Simulation summary

With PBE+D3(BJ), we obtain for GaTlSeTe (P-3m1) a mean atomic volume of 30 Å³/atom.

Calculations on wurtzite ZnTe (P63mc) with bond-order (force field) yield a mean atomic volume of 27 Å³/atom. As measured, it has a volume of 27.59 Å³/atom (diffraction).

With DFT (LDA), we obtain for Ga2Cd2O5 (P-3m1) (at 4 GPa) a mean atomic volume of 11 Å³/atom.

With PET-MAD-S 1.6 (machine-learned potential), we obtain for RuZrHf2N4 (Pmmm) a mean atomic volume of 11 Å³/atom.

With DFT-PBE, we obtain for Pd3MnSiGe (Pnma) a mean atomic volume of 15 Å³/atom.

Calculations on Ga3As2Sb (Imm2) (-3% biaxial strain in the (100) plane) with DFT-PBE yield a mean atomic volume of 25 Å³/atom.

With CHGNet 0.3.0 (machine-learned potential), we obtain for cubic MoBaO3 a mean atomic volume of 14 Å³/atom.

With PET-OMat-S+D3(BJ) (machine-learned potential), we obtain for InGaP2 (P3m1) (+4.5% biaxial strain in the (0001) plane) a mean atomic volume of 24 Å³/atom.

With PBE+D3(BJ), we obtain for InBNP (Cm) a mean atomic volume of 16 Å³/atom.

Calculations on Ni7Hf4Ge6 (Im-3m) with DFT-r2SCAN yield a mean atomic volume of 14 Å³/atom.

With RPBE, we obtain for SrN2 (I4/mmm) a mean atomic volume of 16 Å³/atom.

With PBE+U, we obtain for MnNa5O5 (C2/c) (spins ferromagnetic) a mean atomic volume of 14 Å³/atom.

Calculations on SnTiSe4 (Imma) with DFT-PBE yield a mean atomic volume of 26 Å³/atom.

With DFT (LDA), we obtain for SbVSe4 (P-6m2) (spins alternating (10-10) planes) a mean atomic volume of 22 Å³/atom.

With rVV10, we obtain for GeBiGa3Te7 (P3m1) a mean atomic volume of 30 Å³/atom.

Calculations on scheelite-type zirconium(IV) silicate (-0.5% biaxial strain in the (001) plane) with DFT-PBE yield a mean atomic volume of 10 Å³/atom. In the lab, unstrained ZrSiO4 (I41/a) shows a volume of 10.09 Å³/atom (diffraction).

Calculations on FeBiSr2O6 (Fm-3m) with DFT-r2SCAN (remark: not the ground state) yield a mean atomic volume of 13 Å³/atom.

Calculations on CsCl-type ScMg (+0.8% uniaxial strain along [110]) with PET-MAD-S 1.6 (machine-learned potential) yield a mean atomic volume of 23 Å³/atom.

With rigid-ion Morse (force field), we obtain for scandium orthoaluminate (R3c) a mean atomic volume of 10 Å³/atom. Measurements on ScAlO3 (Pnma) find a volume of 9.30 Å³/atom (diffraction).

With PET-OMAD-S (machine-learned potential), we obtain for ZnPbSSe (R3m) a mean atomic volume of 27 Å³/atom.

With DFT-r2SCAN, we obtain for Nb2TaN3 (P21/m) (-1% uniaxial strain along [001]) a mean atomic volume of 11 Å³/atom.

Calculations on Ge3C5 (Cm) with rev-vdW-DF2 yield a mean atomic volume of 13 Å³/atom.

With optB88-vdW, we obtain for Li5NCl2 (R-3m) (-0.75% uniaxial strain along [1-100]) a mean atomic volume of 14 Å³/atom.

Calculations on TiZr2HfO8 (Cm) with PET-MAD-S 1.6 (machine-learned potential) yield a mean atomic volume of 14 Å³/atom.

With DFT (LDA), we obtain for Zr4HfCN4 (R-3m) (+3% uniaxial strain along [0001]) a mean atomic volume of 12 Å³/atom.

Calculations on SnKO3 (P4mm) with DFT-PBE yield a mean atomic volume of 17 Å³/atom.

With LAK, we obtain for Ag6AuPd (P4/mmm) a mean atomic volume of 19 Å³/atom.

Calculations on hcp Nb (P63/mmc) with DFT-PBEsol yield a mean atomic volume of 18 Å³/atom. In the lab, Nb (Im-3m) shows a volume of 18.07 Å³/atom (diffraction).

Calculations on TaTi3O8 (P2/m) with MACE-MPA-0 (machine-learned potential) yield a mean atomic volume of 11 Å³/atom.

With MACE-MPA-0 (machine-learned potential), we obtain for ZnCuGe2O6 (R3) a mean atomic volume of 10 Å³/atom.

With PBE+D3(BJ), we obtain for WMo3S8 (P63/mmc) a mean atomic volume of 17 Å³/atom.

With GFN1-xTB (tight binding), we obtain for wurtzite boron nitride (-0.75% biaxial strain in the (0001) plane) a mean atomic volume of 6 Å³/atom. When unstrained BN (F-43m) is measured, the volume is 5.91 Å³/atom (diffraction).